[PBEsol+SOC] MnGa₂PO₈ [No. 65]: magnetization M = 0.18 μB/atom
[MS-PBEl] SrReTeO₆ [No. 149]: magnetization M = 0.11 μB/atom
[PBEsol] CuGe₂O₅ [No. 2], on the lattice of CdGe2O5: magnetization M = 0.12 μB/atom
[WC] CeFe₃B₂ [No. 191]: magnetization M = 0.00 μB/atom
[MS-PBEl] HfNbCrN₃ [No. 5]: magnetization M = 0.40 μB/atom
[r²SCAN] CoPt [No. 38]: magnetization M = 1.20 μB/atom; vs expt.: CoPt (P4/mmm): net moment 1.2 μB/atom
[PBEsol+SOC] UNiP₂ [No. 129]: magnetization M = 0.23 μB/atom
[HSE06] MnRu [No. 221] (remark: doubtful): magnetization M = 1.64 μB/atom